vdW-DF3-opt2 predicts that GeTe2O8 (space group C2/m, monoclinic) has a mean atomic volume of 13 Å^3/atom.

r2SCAN+rVV10 gives La3Pd7Au2 (space group P4/mmm, tetragonal) a mean atomic volume of 19 Å^3/atom.

r2SCAN+U predicts that potassium orthovanadate (space group Pnma, orthorhombic) has a mean atomic volume of 18 Å^3/atom. When K3VO4 (I-42m) is measured, the volume is 17.82 Å³/atom (diffraction).

r²SCAN predicts that CaZn9Si2 (space group I4_1/amd, tetragonal) has a mean atomic volume of 16 Å^3/atom.

r2SCAN+D4 predicts that PtAg2H2 (space group Cmcm, orthorhombic) has a mean atomic volume of 12 Å^3/atom.

r2SCAN+U gives Lu3BiMo2O12 (space group C2, monoclinic) a mean atomic volume of 13 Å^3/atom.

r²SCAN gives W2MoAl2Si4 (space group C222) a mean atomic volume of 14 Å^3/atom.

r2SCAN+rVV10 predicts that RbNaNb2Se4 (space group P2_1/m, monoclinic) has a mean atomic volume of 22 Å^3/atom.